Simulation summary

Task: estimate the DFT (r2SCAN) result for Y7In3C2 [Cmmm, no. 65].
Answer: formation energy -0.64 eV atom⁻¹

Q: What does r2SCAN+rVV10 give for LuTeI [Pmmn, no. 59]?
A: The formation energy is -1.54 eV atom⁻¹.

Task: estimate the DFT (r2SCAN) result for Nd2Ti3O9 [C2/c, no. 15].
Answer: formation energy -3.53 eV atom⁻¹

Q: What does DFT (r2SCAN) give for NaTl2F3 [I4/mmm, no. 139]?
A: The formation energy is -2.18 eV atom⁻¹.

Q: What does DFT (r2SCAN) give for Ti2In5 [Cmmm, no. 65]?
A: The formation energy is -0.17 eV atom⁻¹.

Task: estimate the r2SCAN+rVV10 result for Hg3SnF6 [P-1, no. 2].
Answer: formation energy -1.94 eV atom⁻¹

Task: estimate the r2SCAN+rVV10 result for Rb2O2·2H2O [Immm, no. 71].
Answer: formation energy -1.18 eV atom⁻¹

Q: What does r2SCAN+rVV10 give for LaBr4O2(ClO2) [P-1, no. 2]?
A: The formation energy is -0.83 eV atom⁻¹.

Q: What does DFT (r2SCAN) give for NaBF4 [I41/a]?
A: The formation energy is -3.16 eV atom⁻¹.
In experiments on NaBF4 (Cmcm), the formation enthalpy is -1845 kJ/mol (298 K, Kubaschewski's thermochemical tables).

Q: What does hybrid DFT (HSE06) give for CdGeSiO5 [P2_1, no. 4]?
A: The formation energy is -1.95 eV atom⁻¹.

Task: estimate the DFT (PBEsol) result for Li2IrSn [F-43m, no. 216].
Answer: formation energy -0.39 eV atom⁻¹

Task: estimate the DFT (r2SCAN) result for BeTiO3 [Pmc21].
Answer: formation energy -3.09 eV atom⁻¹

Task: estimate the DFT (r2SCAN) result for TiVRu2 [Fm-3m, no. 225].
Answer: formation energy -0.55 eV atom⁻¹

Q: What does DFT (PBEsol) give for calcium orthotellurate (Ca3TeO6) [R3, no. 146]?
A: The formation energy is -2.45 eV atom⁻¹.

Task: estimate the DFT (PBE) result for Ta5GeB2 [I4/mcm, no. 140].
Answer: formation energy -0.59 eV atom⁻¹

Q: What does DFT (r2SCAN) give for Lu2Ni2Sn [Immm, no. 71]?
A: The formation energy is -0.58 eV atom⁻¹.

Q: What does r2SCAN+rVV10 give for ZrTiSe4 [Imma, no. 74]?
A: The formation energy is -1.41 eV atom⁻¹.

Q: What does DFT (r2SCAN) give for LiYbAlF6 [P-31c, no. 163]?
A: The formation energy is -3.78 eV atom⁻¹.

Q: What does DFT (r2SCAN) give for Lu2Au3 [I4/mmm, no. 139]?
A: The formation energy is -0.91 eV atom⁻¹.

Task: estimate the DFT (r2SCAN) result for iridium monoboride (IrB) [P-6m2, no. 187].
Answer: formation energy -0.21 eV atom⁻¹

Q: What does DFT (r2SCAN) give for ScZr2S4 [P2/m]?
A: The formation energy is -1.95 eV atom⁻¹.

Task: estimate the DFT (PBEsol) result for LaZn2Sn2 [I4/mmm, no. 139].
Answer: formation energy -0.42 eV atom⁻¹

Q: What does DFT (r2SCAN) give for HfPb2 [P6_222, no. 180]?
A: The formation energy is 0.04 eV atom⁻¹.

Task: estimate the DFT (r2SCAN) result for KPtP [P-6m2].
Answer: formation energy -0.63 eV atom⁻¹